r2SCAN run on HfTiGeO6 [P21/c] finished: atomic volume = 10 Å^3/atom
r2SCAN run on SrYMgFeO6 [Pc] finished: atomic volume = 11 Å^3/atom
r2SCAN run on Na5LiAl2F12 [R3] finished: atomic volume = 11 Å^3/atom
r2SCAN run on Ba4YBi2TaO12 [P2/m, #10] finished: atomic volume = 16 Å^3/atom
r²SCAN+rVV10 run on NaMg2BiSe [P21/c] finished: atomic volume = 27 Å^3/atom
r²SCAN+U run on Ni2In2O7 [Fd-3m, #227] finished: atomic volume = 10 Å^3/atom
r2SCAN run on LiAsTe2 [R-3, #148] finished: atomic volume = 30 Å^3/atom
r2SCAN run on Zn2PtO3 [P-4m2] finished: atomic volume = 12 Å^3/atom
HSE06+D3 run on Cu3SbTe2Br2 [Pmma, #51] finished: atomic volume = 25 Å^3/atom
r2SCAN run on K3Na3Sc2In4O12 [C2/m, #12] finished: atomic volume = 13 Å^3/atom
r²SCAN+rVV10 run on beryllium oxide [Pnma, #62] finished: atomic volume = 7 Å^3/atom [experiment: BeO (P63mc): volume 6.90 Å³/atom (diffraction)]
r2SCAN run on Be2GeS4 [I-42m] finished: atomic volume = 18 Å^3/atom